Computed values

Formula; Space group; Case; Method; Remark; Result; measured
Cd2SSe2Sn; P3m1; -; MACE-MPA-0 (machine-learned potential); without LO-TO splitting; top optical phonon 203 cm-1; -
CaBiS2Br; C2/m; -; r2SCAN+rVV10; -; calculated smallest direct gap 2.493 eV; -
Co2FePb; Fm-3m; -; PET-OMat-S (machine-learned potential); -; "longitudinal speed of sound in a polycrystal 3.909 km/s; transverse speed of sound in a polycrystal 1.525 km/s; elastic Debye temperature 212.7 K"; -
As2Rb4Zn; R-3m; -; DFT (r2SCAN); -; "density 3.226 g/cm³; mean distance to the nearest neighbour 3.003 Å; lattice constant a 5.998 Å; lattice constant c 27.61 Å; mean distance from the Rb site to its first shell of neighbours 3.860 Å"; -
TiGaSi; Cmcm; -2.4% biaxial strain in the (001) plane; DFT (r2SCAN); without LO-TO splitting; top optical phonon 413 cm-1; -
Ni2VZn; P4/mmm; -; DFT-PBEsol; -; volume 11.5 Å³/atom; -
SrIn5; P6/mmm; -; DFT-PBEsol; without LO-TO splitting; top optical phonon 132 cm-1; -
SrPbF6; Fm-3m; -; DFT-PBEsol; -; "mean electronic relative permittivity 2.026; long-wavelength refractive index (mean over directions) 1.423; birefringence (extraordinary less ordinary index) 0.000; lowest optical phonon at the zone centre (negative if imaginary) -26.86 cm⁻¹"; -
Mg3S2Se; R3m; -; DFT-PBEsol; -; "lowest optical phonon at the zone centre (negative if imaginary) 56.27 cm⁻¹; mean electronic relative permittivity 4.362; long-wavelength refractive index (mean over directions) 2.088; birefringence (extraordinary less ordinary index) 0.013"; -
L21 AlCo2Fe; -; biaxial ε∥ = -3%, (001) plane; r2SCAN+rVV10; -; net moment 1.25 μB/atom; unstrained AlCo2Fe (Fm-3m): saturation moment per atom = 1.35 μB (polycrystal, 4.2 K, SQUID magnetometry)
NbIr3; P63/mmc; -; hybrid DFT (HSE06); -; volume 14.6 Å³/atom; NbIr3 (Pm-3m): volume = 14.75 Å³/atom (diffraction)
Au2In; I4/mmm; with the lattice vectors of Au2Al; DFT (LDA); -; "density of states within about 0.2 eV of the Fermi level 0.232 states/eV per atom; mean Fermi velocity 12.42 10⁵ m/s"; -
PdNiAuSn; I-4m2; -; DFT-PBEsol; -; "elastic constant C13 166.6 GPa; elastic constant C33 175.2 GPa; elastic constant C44 55.08 GPa; Drude plasma energy (mean over directions) 6.532 eV; Drude plasma energy (in the basal plane) 6.133 eV; Drude plasma energy (along c) 7.263 eV"; -
LuNiZn4; P-6m2; -; MACE-MPA-0 (machine-learned potential); -; "shear modulus (Hill average) 52.86 GPa; Young's modulus (Hill average) 133.3 GPa; elastic constant C11 166.0 GPa; elastic constant C12 63.69 GPa; elastic constant C13 50.58 GPa; elastic constant C33 174.1 GPa"; -
C2V2Zr; R-3m; with the lattice vectors of TaV2C2; r2SCAN+SOC; -; density of states within about 0.2 eV of the Fermi level 0.386 states/eV per atom; -
CuPt-ordered AlInP2; R3m; pressurized to 3 GPa; BEEF-vdW; -; calculated smallest direct gap 1.752 eV; Al0.5In0.5P (alloy, F-43m): smallest direct gap = 2.61 eV (film, 6e+17 carriers per cm³, p-type cladding layer in laser structure, photoreflectance)